Calculated properties

Calculations on Ni5ZrAs (P4/mmm) with SevenNet-0 (machine-learned potential) yield a modulus of rigidity (Hill average) of 45.11 GPa, a Young's modulus (Voigt–Reuss–Hill average) of 124.7 GPa, an elastic modulus C11 of 207.7 GPa, an elastic modulus C12 of 153.9 GPa, an elastic modulus C13 of 159.2 GPa and an elastic modulus C33 of 220.1 GPa.
Calculations on GaInP2 (P3m1) ((0001) biaxial strain, ε = -1.5%) with DFT-r2SCAN yield a lattice strain Δd/d0 of the (0001) planes of 0.653 %.
With mBJ, we obtain for BaSrMnO4 (I4mm) a magnetization M of 0.00 μ_B/atom.
Calculations on HgZn2Co3Zr3 (Amm2) (Amm2 site ordering, fraction of unlike pairs = 50%) with DFT-r2SCAN yield a magnetization M of 0.23 μ_B/atom.
Calculations on CaLa2IrO6 (R-3) with MACE-MPA-0 (machine-learned potential) yield a bulk elastic modulus of 105 GPa.
Calculations on CoPt7 (Fm-3m) (-1% biaxial strain in the (001) plane) with HISS (remark: doubtful) yield a magnetization M of 0.67 μ_B/atom.
Calculations on FeCr3 (Pm-3n) with PBEsol+SOC (remark: doubtful) yield a DOS near EF (about ±0.2 eV) of 1.629 states/eV per atom.
Calculations on Sn4MgTe5 (I4/m) with MACE-MPA-0 (machine-learned potential) yield an elastic modulus C44 of 12.26 GPa, a Poisson's ratio (Hill) of 0.263, an aggregate compressional wave velocity VP of 3.223 km/s, a shear sound speed (polycrystalline) of 1.827 km/s and a Debye characteristic temperature from elastic data of 191.0 K.
Calculations on AlCuIrZr (P-43m) with PET-OMat-S (machine-learned potential) yield an atomic volume of 15.9 Å3/atom.
With PET-OMAD-S (machine-learned potential), we obtain for Zn5S2Se2Te (P-1) a heat of formation of -0.41 eV per atom.
Calculations on CoZrGe (Pnma) (+1% [010] uniaxial strain) with DFT-HSE06 yield an atomic volume of 15.3 Å3/atom.
With r²SCAN+D3(BJ), we obtain for Sb3Te4 (R-3m) a length of lattice vector a of 4.441 angstrom, a c lattice constant of 39.27 angstrom, a density ρ of 6.502 g/cc, a mean distance to the closest neighbouring atom of 3.048 angstrom, a smallest first-neighbour distance of tellurium of 3.008 angstrom and a longest Te bond length in the first coordination shell of 3.209 angstrom.
Calculations on GaAlPAs (Pmm2) (+2.25% biaxial strain in the (100) plane, other dimensions held) with DFT-PBEsol (remark: doubtful) yield an average high-frequency dielectric constant of 10.89 and a n∞ (orientational average) of 3.300.
Calculations on Mo2Cr4NbTa (P-4m2) with DFT-r2SCAN yield a density ρ of 9.956 g/cc, a mean distance to the closest neighbouring atom of 2.630 angstrom, a length of lattice vector a of 4.297 angstrom, a c lattice constant of 6.087 angstrom and an average nearest-neighbor distance at the 8-coordinate Cr site of 2.633 angstrom.
With DFT-r2SCAN, we obtain for chalcopyrite CdGeP2 ((001) biaxial strain, ε = +3%) an atomic volume of 23.0 Å3/atom. Measurements on unstrained CdGeP2 (I-42d) find a volume of 22.15 Å³/atom (diffraction).
With DD-r²SCANH, we obtain for MgHF (Cmmm) a computed band gap Eg of 7.56 eV.
With SOGGA11, we obtain for Ni5Co (P2/m) ((100) biaxial strain, ε = +1%) an atomic volume of 11.9 Å3/atom.
With MGGAC, we obtain for NiAlNa2O4 (P2/m) (under 4 GPa pressure) (remark: not the ground state) a largest on-site spin moment of 0.932 μB.
Calculations on EuCuSF (P4/nmm) (+2% uniaxial strain along [001], other dimensions held) with TASK yield a magnetization M of 1.75 μ_B/atom.
With DFT-HSE06, we obtain for InAuSr (Pnma) a computed band gap Eg of 0.00 eV.
With DFT-r2SCAN, we obtain for Ni4La2Sb2CN (C2/m) a DOS near EF (about ±0.2 eV) of 0.676 states/eV per atom.
Calculations on NaFeF3 (Cmcm) (-2% uniaxial strain along [010]) with DFT (LDA) yield a magnetization M of 0.80 μ_B/atom.
With DFT-HSE06, we obtain for C10H8Br2F2N2Pd (P-1) (at 0.5 GPa) (remark: doubtful) an electron effective mass of 1.70 m_0.
With MS2, we obtain for Sn2GeSiO8 (I-4) (remark: doubtful) a hole conductivity effective mass (directional harmonic mean) of 6.818 m_0.
With r²SCAN+D3(BJ), we obtain for C14H10 (P2_1) (under 3 GPa pressure) an atomic volume of 8.1 Å3/atom. Experimentally, C14H10 (P21) at ambient pressure has a volume of 10.09 Å³/atom (diffraction).
Calculations on FeHfGe (P6_3/mmc) with MGGAC yield a magnetization M of 0.81 μ_B/atom.
With HSE12, we obtain for HgK2SiTe4 (P4_2/mcm) (P-42m site ordering, fraction of unlike pairs = 0%) (remark: doubtful: it includes the strain energy of another functional's geometry) an energy relative to the ordered I-42m structure of 94.82 meV atom⁻¹.
Calculations on CuKCs4O2Se (P4/mmm) with GW (G0W0 from r²SCAN) yield a computed band gap Eg of 1.91 eV.
With DFT-HSE06, we obtain for Bi2SnCd (Fm-3m) (under 1.5 GPa pressure) a DOS near EF (about ±0.2 eV) of 0.498 states/eV per atom and an average band velocity magnitude at EF of 9.865 10⁵ m/s.
Calculations on Al3GaInY2N7 (Cm) with DFT-PBEsol yield a heat of formation of -1.06 eV per atom.
With PBE0, we obtain for Mg2PbS3 (P3m1) a computed band gap Eg of 2.90 eV.
With DFT-r2SCAN, we obtain for Ir5Mo (Cmmm) a length of lattice vector a of 3.866 angstrom, a b lattice parameter of 11.56 angstrom, a c lattice constant of 3.881 angstrom, a density ρ of 20.24 g/cc and a mean distance to the closest neighbouring atom of 2.695 angstrom.